| Formula | Symmetry | System | measured | Functional | Remark | Result |
|---|---|---|---|---|---|---|
| cubic ZrRuTe | F-43m, cubic | +2.4% [111] uniaxial strain, lateral dimensions fixed | - | revTPSS | - | energy relative to the unstrained cell 8.234 meV/atom; uniaxial stress, positive in tension 5.288 GPa |
| La4Pt4I3Br | Cm | - | - | rVV10 | - | energy of formation -1.52 eV per atom |
| trigonal Ag₂AlGaO₄ | P-3m1, trigonal | 1/1 SL | - | PBEsol | - | volume 11.4 Å³ per atom |
| trigonal CsYHgF₆ | P312, trigonal | -1% [0001] uniaxial strain | - | HSE06 | - | theoretical band gap 5.42 eV |
| tetragonal Cd₂SnSiP₄ | I-4, tetragonal | - | - | PET-OMat-S (machine-learned potential) | - | energy of formation -0.16 eV per atom |
| cubic Gd₆Ga₂CO | Fm-3m, cubic | - | - | MACE-MPA-0 (machine-learned potential) | doubtful: the cell and its end members may not have kept one structure | energy of mixing from Gd3GaO and Gd3GaC in the Pm-3m structure -42.78 meV/atom |
| rhombohedral Cd₂Zn₃S₃Se₂ | R3m, rhombohedral | - | - | PET-MAD-S 1.6 (machine-learned potential) | - | volume 23.0 Å³ per atom |
| hexagonal Pt₂Ge | P6₃/mmc, hexagonal | - | - | SevenNet-l3i5 (machine-learned potential) | doubtful: it relaxed to a cell whose proportions differ from the given one's by over 8% | lowest optical phonon at the zone centre (negative if imaginary) -65.99 cm⁻¹ |
| tetragonal KNa₄CuO₂Se | P4/mmm, tetragonal | - | - | r²SCAN+D3(BJ) | - | static permittivity 7.2 |
| monoclinic ZnC₂N₂S₂ | C2/m, monoclinic | - | - | LDA | - | volume 15.9 Å³ per atom |
| tetragonal AgCo₂Al₃ | P4/mmm, tetragonal | - | - | MS-B86bl | - | theoretical band gap 0.00 eV |
| trigonal GeSb₄Se₇ | P-3m1, trigonal | [1-100]–[0001] shear strain: +1.5% | - | HISS | - | theoretical smallest direct gap 0.489 eV |
| triclinic MgSb₄O₈ | P-1, triclinic | - | - | r2SCAN | doubtful | hole mass (harmonic mean over directions) 1.958 m_e |
| monoclinic Al₂GaB₂P₅ | Cm, monoclinic | +1.5% [010] uniaxial strain | - | vdW-DF3-opt1 | - | theoretical band gap 0.58 eV |
| InGa3P3Sb | P3m1 | - | - | PET-OMat-S (machine-learned potential) | without LO-TO splitting | top optical phonon 348 cm⁻¹ |
| gallium(III) arsenide | - | +1.2% [111] uniaxial strain | unstrained GaAs (F-43m): highest zone-centre phonon 269.1 cm⁻¹ (polycrystal, 295 K, micro-Raman) | r2SCAN | without LO-TO splitting | top optical phonon 265 cm⁻¹ |